formula & space group & system & method & remark & result & measured \\
\hline
scheelite zirconium germanate & - & - & hybrid DFT (HSE06) & - & volume per atom 10.4 Å3/atom & volume = 10.41 Å³/atom (diffraction) \\
RbTlCuAuI4 & C2 & -0.5% uniaxial strain along [100] & DFT (r2SCAN) & - & softest optical mode frequency at q = 0 (negative if unstable) 19.62 cm⁻¹ & - \\
orthorhombic Ba2MgSe3 & #71 & - & hybrid DFT (HSE06) & - & photon energy at which the absorption coefficient reaches 10 μm⁻¹ 3.559 eV; spectral reflectance at 589 nm 17.23 %; refractive index at 589 nm 2.419; k at 589 nm 0.000; refractive index at 193 nm 2.690; k at 193 nm 1.562 & - \\
rhombohedral zinc tin arsenide & #160 & - & DFT (r2SCAN) & - & volume per atom 25.3 Å3/atom & ZnSnAs2 (I-42d): volume = 25.04 Å³/atom (diffraction) \\
tetragonal Ta3CrMo2 & #123 & - & DFT (LDA) & - & calculated electronic band gap 0.00 eV & - \\
monoclinic KCP & #9 & - & PET-OMat-S (machine-learned potential) & doubtful: it relaxed to a cell whose proportions differ from the given one's by over 8% & volume per atom 32.7 Å3/atom & - \\
tetragonal lithium peroxide & #136 & -1.6% axial strain in the [100] direction & hybrid DFT (HSE06) & - & volume per atom 9.7 Å3/atom & unstrained LiO (P63/mmc): volume = 8.47 Å³/atom (diffraction) \\
tetragonal Cs2HgS2 & #139 & - & DFT (r2SCAN) & without LO-TO splitting & maximum zone-center phonon frequency (no LO-TO splitting) 373 cm⁻¹ & - \\
tetragonal NaScSe2 & #122 & - & DFT (PBEsol) & - & mass per unit volume 3.265 g/cc; average nearest-neighbour interatomic distance 2.636 Å; a-axis lattice constant 6.866 Å; average Sc-site bond length (4 nearest neighbors) 2.547 Å & - \\
monoclinic YHTe2 & #11 & - & rVV10 & - & reciprocal of the direction-averaged inverse hole effective mass 0.354 m_e; Voigt–Reuss–Hill shear modulus 13.98 GPa; aggregate Young's modulus Y (VRH) 34.81 GPa; Γ-point frequency of the computational cell's topmost phonon branch 1985 cm⁻¹; VRH Poisson's ratio 0.245 & - \\
orthorhombic ordered CdS0.25Se0.75 & #31 & P = 1.5 GPa & PET-OMAD-S (machine-learned potential) & - & volume per atom 26.5 Å3/atom & - \\
rhombohedral SrCaNCl & #166 & - & DFT (PBEsol) & - & static dielectric constant 14.6 & - \\